Computed values

- AuAlSSe [Pm]: r2SCAN+D3(BJ) lowest optical phonon at the zone centre (negative if imaginary) 48.94 cm⁻¹
- hafnium sulfide Hf₂S [No. 194], ε_[112̄0] = -1.2%, uniaxial: SevenNet-l3i5 (machine-learned potential) lowest optical phonon at the zone centre (negative if imaginary) 49.12 cm⁻¹
- Br₅ClCs₂Sn [No. 107], constrained to the Cs₂GeClBr₅ lattice: DFT-PBEsol lowest optical phonon at the zone centre (negative if imaginary) 33.83 cm⁻¹
- intermetallic PdCuAl₂ [No. 123]: MACE-MPA-0 (machine-learned potential) lowest optical phonon at the zone centre (negative if imaginary) 59.24 cm⁻¹
- AlAs₃GaIn₂P [No. 8], +2% biaxial strain parallel to (001): hybrid DFT (HSE06) lowest optical phonon at the zone centre (negative if imaginary) 57.94 cm⁻¹
- intermetallic AuSn [No. 191]: HSE03 (remark: doubtful: it relaxed to a cell whose proportions differ from the given one's by over 8%) lowest optical phonon at the zone centre (negative if imaginary) -56.08 cm⁻¹
- CdI2-type NiO₂, under +2.4% shear between [11̄00] and [0001]: HSE06+D3 lowest optical phonon at the zone centre (negative if imaginary) 575.1 cm⁻¹
- InGaAsP [P-4m2]: HISS lowest optical phonon at the zone centre (negative if imaginary) 58.88 cm⁻¹
- copper mercury gallium selenide CuHg₂GaSe₄ [No. 82], under +1.5% shear between [110] and [001]: GAM lowest optical phonon at the zone centre (negative if imaginary) 31.63 cm⁻¹
- O₉Se₄ [No. 148], (0001) plane strained biaxially by -3%, remaining dimensions unchanged: rVV10 lowest optical phonon at the zone centre (negative if imaginary) 72.48 cm⁻¹
- rock salt AlN, -3.6% biaxial strain parallel to (001): DFT-PBEsol lowest optical phonon at the zone centre (negative if imaginary) 310.6 cm⁻¹, mean electronic relative permittivity 5.045, long-wavelength refractive index (mean over directions) 2.246, birefringence (extraordinary less ordinary index) 0.074 [experiment: unstrained AlN (P63mc): electronic permittivity 4.6, refractive index 2.15 (at 413.3 nm)]
- CaHfGeO5 [C2/c], +3% biaxial strain in the (001) plane: DFT (r2SCAN) lowest optical phonon at the zone centre (negative if imaginary) 51.43 cm⁻¹, mean electronic relative permittivity 3.509, long-wavelength refractive index (mean over directions) 1.873
- zinc-blende CdS [F-43m], +0.5% biaxial strain in the (110) plane: DFT-PBEsol lowest optical phonon at the zone centre (negative if imaginary) 232.1 cm⁻¹, mean lattice thermal conductivity at 300 K 15.70 W/(m K), mean lattice thermal conductivity at 300 K with a single isotope of each element 16.57 W/(m K) [experiment: unstrained CdS (P63mc): thermal conductivity 20 W/(m K) (283 K, handbook value)]
- MoS₃SnTe [No. 156]: rVV10 lowest optical phonon at the zone centre (negative if imaginary) 19.53 cm⁻¹
- B₃CMo₆ [No. 38], -1.5% biaxial strain parallel to (001): hybrid DFT (HSE06) lowest optical phonon at the zone centre (negative if imaginary) 130.8 cm⁻¹
- Ga2NAs [P-4m2]: SevenNet-l3i5+D3(BJ) (machine-learned potential) (remark: doubtful: it relaxed to a cell whose proportions differ from the given one's by over 8%) lowest optical phonon at the zone centre (negative if imaginary) 60.57 cm⁻¹